crystal  space group  case  functional  remark  result  experiment
LiCd2AlSe4  I-4  -  SevenNet-l3i5 (machine-learned potential)  -  bulk modulus B0 37 GPa  -
FrCs₃Cl₄  Cmmm, No. 65  -  DFT-r2SCAN  -  me* 0.41 m0  -
Au₂SnGeAs₂  P1, No. 1  -  MACE-MPA-0 (machine-learned potential)  without LO-TO splitting  top zone-centre optical mode 202 cm-1  -
AlB₂N₃  Imm2, No. 44  -  GW (G₀W₀@r2SCAN)  -  computed energy gap 4.6 eV  -
TiCuGaAl  Pmmm, No. 47  on the lattice of HfCuGaAl  DFT-HSE06  without LO-TO splitting  top zone-centre optical mode 302 cm-1  -
ordered Ga₀.₁₂₅Al₀.₈₇₅N  P3m1, No. 156  -  DFT-PBEsol  -  atomic volume 11 Å3/atom  -
Ag₂HgSiS₃Se  Cm, No. 8  -  SOGGA  -  bulk modulus B0 51 GPa  -
ZnMoO₄  P2/c, No. 13  -  DFT (LDA)  -  atomic volume 11 Å3/atom  ZnMoO4 (P-1): volume = 14.27 Å³/atom (diffraction)
Cu₂ZnGeSeS₃  Cm, No. 8  -  DFT-PBEsol  -  E_f -0.4 eV atom⁻¹  -
HfSn₂S₂Se₄  P3m1, No. 156  -  rVV10  -  me* 0.43 m0  -
CsKCd₂As₂  C2/m, No. 12  -  optB86b-vdW  -  computed energy gap 0.0 eV  -
Ti₃SeS₅  R3, No. 146  on the lattice of Zr3SeS5  evGW0@r2SCAN  -  computed lowest direct band-gap energy E_dir 1.542 eV  -